Simulation summary

| crystal | space group | case | method | remark | mean atomic volume [Å3/atom] | experiment |
|---|---|---|---|---|---|---|
| trigonal ordered Si0.5Sn0.5 | P-3m1, #164 | - | AM05 | - | 27.3 | - |
| Tl2IrBr5 | P4/mmm | - | DFT (r2SCAN) | - | 33.1 | - |
| tetragonal Nb5O2 | I4/mmm, #139 | - | rVV10 | - | 14.5 | - |
| trigonal Ge4Si5C3 | P3m1, #156 | - | GFN1-xTB (tight binding) | - | 17.3 | - |
| triclinic C26H26S2 | P-1, #2 | - | HSE06+D3(BJ) | doubtful: the cell isn't fully relaxed | 9.2 | volume 9.44 Å³/atom (120 K, diffraction) |
| zinc-blende beryllium selenide | - | -1% (111) biaxial strain | PET-OMat-S+D3(BJ) (machine-learned potential) | - | 16.4 | - |
| monoclinic ordered CrAl0.5In0.5Se3 | Cm, #8 | NSP calculation | r2SCAN+rVV10 | - | 20.9 | - |
| Si2CP4 | Aea2 | - | PET-MAD-S 1.6 (machine-learned potential) | - | 21.2 | - |
| cubic Mn4FeRu3Ni4Ga4 | P-43m, #215 | - | DFT (r2SCAN) | - | 12.5 | - |
| cubic Sr2Ir | Fm-3m, #225 | - | hybrid DFT (HSE06) | - | 31.6 | - |
| orthorhombic Bi2TeO6 | Cmce, #64 | uniaxial strain ε = -1% along [010] | MACE-MPA-0 (machine-learned potential) | - | 14.1 | - |
| trigonal BiSF | P3m1, #156 | - | r2SCAN+D3(BJ) | - | 20.1 | - |